Cs2 O7 Sr1 Te2 [P3m1] by r²SCAN -> volume 23.9 Å³/atom
Hf2TiO5 [P1] by r2SCAN+U -> volume 12.1 Å³/atom
zirconium molybdenum oxide (ZrMoO5) [P-1] by r2SCAN+rVV10 -> volume 12.1 Å³/atom
barium copper gallium phosphide (BaCuGaP2) [P21/c] by r²SCAN -> volume 20.5 Å³/atom
europium platinum titanium telluride (EuPtTiTe5) [Pm] by r²SCAN -> volume 31.9 Å³/atom
C3 Fe2 Ge1 Ta2 Ti1 [P4/mmm] by r²SCAN -> volume 11.4 Å³/atom
As1 S1 Sc1 [Pnma] by r²SCAN -> volume 18.2 Å³/atom
silver aluminum oxide (AgAl3O5) [P-6m2] by r²SCAN -> volume 9.7 Å³/atom
copper indium tungsten oxide (CuIn2WO4) [R3] by r²SCAN -> volume 14.3 Å³/atom
barium molybdenum tin arsenide (Ba2MoSnAs4) [P42/mcm] by r²SCAN -> volume 28.9 Å³/atom
ordered In0.5Al0.5S [I-4m2] by rev-vdW-DF2 -> volume 22.7 Å³/atom
mercury zinc sulfide (Hg2ZnS3) [Cmc21] by r2SCAN+rVV10 -> volume 23.3 Å³/atom
BaU2O6 [Fm-3m] by r2SCAN+U -> volume 17.6 Å³/atom
HP-clinoenstatite magnesium metasilicate by r²SCAN -> volume 10.1 Å³/atom; vs expt.: MgSiO3 (Pbca): volume = 10.40 Å³/atom (diffraction)
Nb2 S2 Se1 [P21/c] by r2SCAN+rVV10 -> volume 18.9 Å³/atom
nickel scandium oxide (NiSc3O6) [P21/c] by r2SCAN+U -> volume 10.6 Å³/atom